{"formula": "HfSiC2", "sg": "Pmc21, no. 26", "xc": "r2SCAN", "calculated minimum direct band gap [eV]": 0.678}
{"formula": "HfMo2Se8", "sg": "P-3m1, no. 164", "xc": "MVS", "calculated minimum direct band gap [eV]": 0.777}
{"formula": "BeP2", "sg": "P21/c, no. 14", "xc": "r2SCAN", "calculated minimum direct band gap [eV]": 1.294}
{"formula": "C3H6N10O3", "sg": "P1", "case": "at 4 GPa", "xc": "mBEEF", "calculated minimum direct band gap [eV]": 1.723}
{"formula": "BaSrCa2P2O", "sg": "I4mm, no. 107", "xc": "DD-RSH-CAM", "calculated minimum direct band gap [eV]": 1.623}
{"formula": "hexagonal BN", "xc": "HSE06@PBE", "calculated minimum direct band gap [eV]": 4.854, "experiment": "BN (hexagonal (layered), P63/mmc): smallest direct gap = 6.42 eV (film, 300 K, photocurrent excitation spectroscopy)"}
{"formula": "ZrS2", "sg": "Fd-3m", "xc": "LDA (VWN)", "calculated minimum direct band gap [eV]": 0.360}
{"formula": "ordered SnS0.5Te0.5", "sg": "Amm2, no. 38", "xc": "B3PW91", "calculated minimum direct band gap [eV]": 1.208, "median photon energy hν for optical transitions [eV]": 2.544}
{"formula": "InYAl2N4", "sg": "P3m1", "case": "+3% biaxial strain in the (0001) plane, other dimensions held", "xc": "M06-2X", "calculated minimum direct band gap [eV]": 4.892}
{"formula": "Ga2AlN2P", "sg": "Imm2, no. 44", "xc": "r2SCAN", "calculated minimum direct band gap [eV]": 0.538}
{"formula": "Ga2AlP3", "sg": "Cm, no. 8", "case": "3 GPa", "xc": "HSE06@PBE", "calculated minimum direct band gap [eV]": 2.382}
{"formula": "C4H6S2", "sg": "Fdd2, no. 43", "xc": "HSE06+D3(BJ)", "calculated minimum direct band gap [eV]": 4.923}
{"formula": "SnF4", "sg": "C2/c, no. 15", "xc": "HSE06+D3", "calculated minimum direct band gap [eV]": 5.465}
{"formula": "CdGa4As4Se", "sg": "R3m, no. 160", "case": "uniaxial strain ∥ [11-20]: +2%", "xc": "HSE06", "calculated minimum direct band gap [eV]": 1.035, "strain energy [meV/atom]": 2.884, "uniaxial stress (tension positive) [GPa]": 2.051}
{"formula": "sulvanite-type Cu3VSe4", "case": "input structure: Cmm2, No. 35", "xc": "HSE06", "calculated minimum direct band gap [eV]": 2.064}
{"formula": "C38H40Cl6N6O2S2", "sg": "P-1, no. 2", "case": "2 GPa", "xc": "RS-DDH", "calculated minimum direct band gap [eV]": 1.352}
{"formula": "Pb6SSeTe4", "sg": "Cm, no. 8", "case": "-3% isotropic strain within the (100) plane", "xc": "PBE0", "calculated minimum direct band gap [eV]": 1.568}
{"formula": "Li2ZrBr6", "sg": "P-31m, no. 162", "xc": "RS-DDH", "calculated minimum direct band gap [eV]": 4.615}
{"formula": "Sc2S2Se", "sg": "Immm, no. 71", "case": "[001]–[100] shear strain: +4.5%", "xc": "HSE06", "calculated minimum direct band gap [eV]": 2.609, "mh* (harmonic average over directions) [m_0]": 0.348, "strain energy [meV/atom]": 6.263, "τ_shear [GPa]": 2.018}
{"formula": "ordered Sn0.5Ge0.5S0.5Se1.5", "sg": "P3m1, no. 156", "xc": "HSE12s", "calculated minimum direct band gap [eV]": 1.094}
{"formula": "Ga4Al4Te3SeS4", "sg": "P3m1", "case": "-3% uniaxial strain along [11-20]", "xc": "PBEsol+D3(BJ)", "calculated minimum direct band gap [eV]": 0.594}
{"formula": "Sc5InN6", "sg": "P4/mmm, no. 123", "xc": "LDA", "remark": "doubtful: the gap is so narrow that the bands may be crossed or inverted", "calculated minimum direct band gap [eV]": 0.086}
{"formula": "Tl2VSCl5", "sg": "I4mm, no. 107", "xc": "LDA", "calculated minimum direct band gap [eV]": 0.660}
{"formula": "ordered RbMg0.5Cd0.5F3", "sg": "Fm-3m, no. 225", "xc": "r2SCANh", "calculated minimum direct band gap [eV]": 6.935}